Simulation summary

GW (G0W0@PBEsol) gives alpha-germanium(II) selenide [Pnma] (ε_[001] = -4.5%, uniaxial) a theoretical lowest direct band-gap energy E_dir of 0.903 eV. As measured, unstrained GeSe (orthorhombic layered, Pnma) has a smallest direct gap of 1.21 eV (300 K, photoreflectance).